Simulation summary

## LaIr3GeSi [P63/mmc]
DFT (PBE) results
formation energy: -0.8 eV per atom

## AlYSc2O6 [P-6m2, No. 187]
DFT (PBEsol) results
formation energy: -3.3 eV per atom

## TiTaAl6 [P4/mmm]
DFT (PBEsol) results
formation energy: -0.4 eV per atom

## Cr2AsBr2I [Pmm2, No. 25]
r²SCAN+rVV10 results
remark: doubtful: it includes the strain energy of another functional's geometry
formation energy: -0.7 eV per atom

## GaFeO3 [R32, No. 155]
DFT (PBEsol) results
remark: not the ground state
formation energy: -1.5 eV per atom

## breithauptite (NiSb), relaxed from P63/mmc
DFT (PBEsol) results
formation energy: -0.3 eV per atom
expt.: formation enthalpy -70.6 kJ/mol, or -0.366 eV per atom (give or take 0.019, at 298 K, by direct synthesis calorimetry)

## Sn2CuAu [R-3, No. 148]
SCAN results
remark: doubtful: it includes the strain energy of another functional's geometry
formation energy: -0.1 eV per atom

## Nb2SnS6 [P-3m1, No. 164]
DFT (PBE) results
remark: doubtful: it includes the strain energy of another functional's geometry
formation energy: -0.7 eV per atom

## Mo4S5Se3 [Pm, No. 6], Pm ordering, 25% unlike pairs
PBE+D3(BJ) results
formation energy: -0.9 eV per atom

## Ti2YLaO6 [P-3m1, No. 164]
MACE-MPA-0 (machine-learned potential) results
formation energy: -3.3 eV per atom

## NiCoMo2Si2 [R-3m, No. 166]
DFT (PBEsol) results
formation energy: 0.1 eV per atom

## GaTlSSe [P-3m1, No. 164]
PBE+D3(BJ) results
formation energy: -0.3 eV per atom

## ReMoTe4 [P-3m1, No. 164]
rev-vdW-DF2 results
formation energy: 0.0 eV per atom

## Al2PAs [R3m, No. 160]
DFT (PBEsol) results
formation energy: -0.5 eV per atom

## MgZn2-type Mg2Ba
r²SCAN+SOC results
remark: doubtful: it includes the strain energy of another functional's geometry
formation energy: -0.1 eV per atom
expt.: formation enthalpy -6.4 kJ/mol (Laves phase)

## Zr2Pb3Se7 [I4/mmm, No. 139]
DFT (PBEsol) results
formation energy: -0.7 eV per atom